Calculated properties

## RbKPb2Sb2 [P3m1]
PET-MAD-S 1.6 (machine-learned potential) results
elastic stiffness constant C44: 15.02 GPa
ν (Hill average): 0.244
longitudinal wave velocity of the polycrystalline aggregate: 2.592 km/s
isotropic aggregate V_S: 1.509 km/s
Debye characteristic temperature from elastic data: 146.5 K

## ZrTiNi2Ge4 [P4mm]
SevenNet-l3i5 (machine-learned potential) results
elastic stiffness constant C44: 60.22 GPa
ν (Hill average): 0.310
longitudinal wave velocity of the polycrystalline aggregate: 5.165 km/s
isotropic aggregate V_S: 2.712 km/s
Debye characteristic temperature from elastic data: 364.2 K

## CuPtO3 [R-3]
MACE-MPA-0 (machine-learned potential) results
elastic stiffness constant C44: 17.59 GPa
ν (Hill average): 0.366
longitudinal wave velocity of the polycrystalline aggregate: 3.862 km/s
isotropic aggregate V_S: 1.776 km/s
Debye characteristic temperature from elastic data: 266.2 K

## CeCo2Al3 [P6/mmm]
SevenNet-0 (machine-learned potential) results
elastic stiffness constant C44: 56.49 GPa
ν (Hill average): 0.331
longitudinal wave velocity of the polycrystalline aggregate: 5.481 km/s
isotropic aggregate V_S: 2.757 km/s
Debye characteristic temperature from elastic data: 365.9 K

## Nb4Ru2NiAl9 [P4mm]
PET-OMat-S (machine-learned potential) results
elastic stiffness constant C44: 81.31 GPa
ν (Hill average): 0.322
longitudinal wave velocity of the polycrystalline aggregate: 6.149 km/s
isotropic aggregate V_S: 3.154 km/s
Debye characteristic temperature from elastic data: 422.0 K

## SrAuPb2Ge [I4mm]
PET-OMAD-S (machine-learned potential) results
elastic stiffness constant C44: 8.81 GPa
ν (Hill average): 0.433

## Ba2SrCl6 [P-62m], on the lattice of Ba2SrBr6
r2SCAN results
elastic stiffness constant C44: 9.02 GPa

## Sr2Ni4Si3 [I-4m2]
PET-OMat-S (machine-learned potential) results
elastic stiffness constant C44: 39.75 GPa
ν (Hill average): 0.316
longitudinal wave velocity of the polycrystalline aggregate: 5.111 km/s
isotropic aggregate V_S: 2.649 km/s
Debye characteristic temperature from elastic data: 338.5 K

## V2Mn3Au [P6_3/mmc]
MACE-MPA-0 (machine-learned potential) results
elastic stiffness constant C44: 14.80 GPa
ν (Hill average): 0.433
longitudinal wave velocity of the polycrystalline aggregate: 4.490 km/s
isotropic aggregate V_S: 1.547 km/s
Debye characteristic temperature from elastic data: 220.8 K

## FeCu2Au [R-3m]
EAM (force field) results
elastic stiffness constant C44: 32.12 GPa
ν (Hill average): 0.391
longitudinal wave velocity of the polycrystalline aggregate: 3.793 km/s
isotropic aggregate V_S: 1.605 km/s
Debye characteristic temperature from elastic data: 227.0 K

## Ta2Co2AlBi [I-42d]
SevenNet-0 (machine-learned potential) results
elastic stiffness constant C44: 28.59 GPa
ν (Hill average): 0.383
longitudinal wave velocity of the polycrystalline aggregate: 4.139 km/s
isotropic aggregate V_S: 1.801 km/s
Debye characteristic temperature from elastic data: 234.0 K

## UBi [Fm-3m]
PBEsol results
elastic stiffness constant C44: -11.44 GPa

## Co2Sn3 [P-3m1]
SevenNet-0 (machine-learned potential) results
elastic stiffness constant C44: 25.70 GPa
ν (Hill average): 0.407
longitudinal wave velocity of the polycrystalline aggregate: 4.065 km/s
isotropic aggregate V_S: 1.612 km/s
Debye characteristic temperature from elastic data: 206.4 K

## Sr4MgTe5 [I4/mmm]
MACE-MPA-0 (machine-learned potential) results
elastic stiffness constant C44: 16.98 GPa
ν (Hill average): 0.243
longitudinal wave velocity of the polycrystalline aggregate: 3.735 km/s
isotropic aggregate V_S: 2.175 km/s
Debye characteristic temperature from elastic data: 217.8 K

## ScAl3S4F4 [P3m1], on the lattice of Al3GaS4F4
SevenNet-0+D3(BJ) (machine-learned potential) results
elastic stiffness constant C44: 2.44 GPa
ν (Hill average): 0.396

## LaPtAuGa2 [P4/nmm]
PET-MAD-S 1.6 (machine-learned potential) results
elastic stiffness constant C44: 27.43 GPa
ν (Hill average): 0.393
longitudinal wave velocity of the polycrystalline aggregate: 3.424 km/s
isotropic aggregate V_S: 1.436 km/s
Debye characteristic temperature from elastic data: 177.5 K

## BeHg2ZnTe4 [R3m]
MACE-MPA-0 (machine-learned potential) results
elastic stiffness constant C44: 15.14 GPa
ν (Hill average): 0.321
longitudinal wave velocity of the polycrystalline aggregate: 3.132 km/s
isotropic aggregate V_S: 1.608 km/s
Debye characteristic temperature from elastic data: 170.1 K

## InIrF6 [R-3]
PET-MAD-S 1.6 (machine-learned potential) results
elastic stiffness constant C44: 43.57 GPa
ν (Hill average): 0.269
longitudinal wave velocity of the polycrystalline aggregate: 3.420 km/s
isotropic aggregate V_S: 1.923 km/s
Debye characteristic temperature from elastic data: 270.2 K

## B2PSb [R3m]
PET-OMAD-S (machine-learned potential) results
elastic stiffness constant C44: 82.23 GPa
ν (Hill average): 0.210
empirically estimated Vickers hardness: 13.90 GPa
longitudinal wave velocity of the polycrystalline aggregate: 7.108 km/s
isotropic aggregate V_S: 4.306 km/s
Debye characteristic temperature from elastic data: 580.0 K

## Cr13CoIr2 [P4/mmm], on the lattice of Fe13CoIr2
MACE-MPA-0 (machine-learned potential) results
elastic stiffness constant C44: 111.0 GPa
ν (Hill average): 0.257
longitudinal wave velocity of the polycrystalline aggregate: 5.569 km/s
isotropic aggregate V_S: 3.186 km/s
Debye characteristic temperature from elastic data: 456.2 K

## MnGe [P6/mmm]
PET-OMat-S (machine-learned potential) results
elastic stiffness constant C44: 80.92 GPa
ν (Hill average): 0.212
longitudinal wave velocity of the polycrystalline aggregate: 5.950 km/s
isotropic aggregate V_S: 3.596 km/s
Debye characteristic temperature from elastic data: 479.4 K

## Zn2Cd2SSe3 [P-42_1m]
SevenNet-0+D3(BJ) (machine-learned potential) results
elastic stiffness constant C44: 19.75 GPa
ν (Hill average): 0.382
longitudinal wave velocity of the polycrystalline aggregate: 3.888 km/s
isotropic aggregate V_S: 1.697 km/s
Debye characteristic temperature from elastic data: 195.9 K

## W [Im-3m]
vdW-DF2 results
elastic stiffness constant C44: 126.1 GPa
ν (Hill average): 0.292
longitudinal wave velocity of the polycrystalline aggregate: 4.969 km/s
isotropic aggregate V_S: 2.695 km/s
Debye characteristic temperature from elastic data: 347.5 K
experimental value: C44 160.6 GPa (single crystal, 300 K), Poisson's ratio 0.28 (polycrystal, 295 K), longitudinal speed of sound 5.216 km/s (298 K, quasi-isotropic), transverse speed of sound 2.89 km/s (polycrystal, 295 K), Debye temperature 383 K (calorimetric, low-temperature limit)

## CdZn3Se4 [I-42m]
Stillinger-Weber (force field) results
elastic stiffness constant C44: 32.43 GPa
ν (Hill average): 0.300
longitudinal wave velocity of the polycrystalline aggregate: 4.364 km/s
isotropic aggregate V_S: 2.333 km/s
Debye characteristic temperature from elastic data: 269.3 K